Computed values

Compound; Space group; Theory; Volume [Å³/atom]; experiment
CoRuSi2; P4/mmm; DFT (PBEsol); 11; -
Sn2KRbO3; R-3m; DFT (PBE); 24; -
titanium; Fm-3m; DFT (PBEsol); 17; Ti (P63/mmc): volume = 17.64 Å³/atom (diffraction)
TiSSe; P3m1; PBE+D3(BJ); 19; -